Compound; Space group; experiment; Method; Volume [Å³ per atom]
Ag2HgSnTe2Se2; Fmm2; -; r2SCAN+rVV10; 30
BiTiRuO6; P312; -; DFT-r2SCAN; 13
Sb2Se3; Fdd2; Sb2Se3 (Pnma): volume = 26.92 Å³/atom (diffraction); r2SCAN+rVV10; 28
rhombohedral Mg₂Al₃CrS₈; R-3m; -; DFT-r2SCAN; 19